CrPt4 [P-1], under biaxial strain of -3.6% in the (100) plane by MACE-MPA-0 (machine-learned potential) → mean atomic volume 14.7 Å³/atom
CaIrO3-type Fe2O3, under biaxial strain of -2.4% in the (001) plane by GGA-PBEsol (remark: doubtful) → mean atomic volume 8.4 Å³/atom [experimental value: unstrained Fe2O3 (R-3c): volume = 10.06 Å³/atom (diffraction)]
In2Ga2BAs5 [Imm2], Imm2 chemical order, 60% hetero-pairs by HSE → mean atomic volume 22.9 Å³/atom
Hf2TiPd2Ni2Sb4 [Pm], at 4 GPa by r²SCAN → mean atomic volume 18.5 Å³/atom
Pt2Cu3Al5 [P4/mmm], +3.6% uniaxial strain along [110] by EAM (force field) (remark: doubtful: it relaxed to a cell whose proportions differ from the given one's by over 8%) → mean atomic volume 15.0 Å³/atom
C2H12N12O4 [C2/c], under an applied pressure of 2 GPa by rVV10 → mean atomic volume 8.6 Å³/atom [experimental value: C2H12N12O4 (C2/c) at ambient pressure: volume = 9.21 Å³/atom (173 K, diffraction)]
Mg5NiIn [P4/mmm], under biaxial strain of +0.75% in the (001) plane by PET-OMat-S (machine-learned potential) → mean atomic volume 20.9 Å³/atom
ordered In0.6Al0.4As0.8Sb0.2 [R3m] by SevenNet-l3i5 (machine-learned potential) → mean atomic volume 28.6 Å³/atom
AuIn2 [I4/mcm] by TM → mean atomic volume 21.5 Å³/atom [experimental value: AuIn2 (Fm-3m): volume = 22.91 Å³/atom (diffraction)]
C4H8N2O2Se [P-1], under biaxial strain of +0.5% in the (010) plane by r2SCAN+D3(BJ) → mean atomic volume 9.6 Å³/atom
WMo2Se6 [P-6m2] by GFN1-xTB (tight binding) (remark: doubtful: it relaxed to a cell whose proportions differ from the given one's by over 8%) → mean atomic volume 20.1 Å³/atom
LiYbCd [P-6m2], -3% uniaxial strain along [11-20] by SevenNet-l3i5 (machine-learned potential) → mean atomic volume 25.7 Å³/atom
L12 TiIr3, under an applied pressure of 2 GPa by WC → mean atomic volume 14.1 Å³/atom [experimental value: TiIr3 (Pm-3m) at ambient pressure: volume = 14.21 Å³/atom (diffraction)]
Ag4Sn3Se8 [R-3m], under biaxial strain of -0.8% in the (11-20) plane by GGA-PBEsol → mean atomic volume 24.0 Å³/atom
Ta6W [C2/m], under biaxial strain of +3% in the (010) plane by GGA-PBEsol → mean atomic volume 17.8 Å³/atom
PdSnSe4 [P21/c] by SCAN+rVV10 → mean atomic volume 23.9 Å³/atom
ZrTa3Ge2 [Fmm2] by PET-OMAD-S (machine-learned potential) → mean atomic volume 17.2 Å³/atom
Li2SiS3 [Cmc21] by HSE → mean atomic volume 19.5 Å³/atom
Hg2Zn4S3Se3 [P3m1] by GGA-PBEsol → mean atomic volume 22.8 Å³/atom
BaMn2O8 [P-3m1] by rVV10 → mean atomic volume 16.5 Å³/atom
Ga4BN2P3 [R3m] by PET-OMAD-S (machine-learned potential) → mean atomic volume 15.3 Å³/atom
Li2BaSnO4 [I-42m] by PBEsol+D3(BJ) → mean atomic volume 13.5 Å³/atom
Ca2PbBr6 [P-31m] by LDA → mean atomic volume 30.7 Å³/atom
In2B2Al3Sb7 [R3m] by r²SCAN → mean atomic volume 27.8 Å³/atom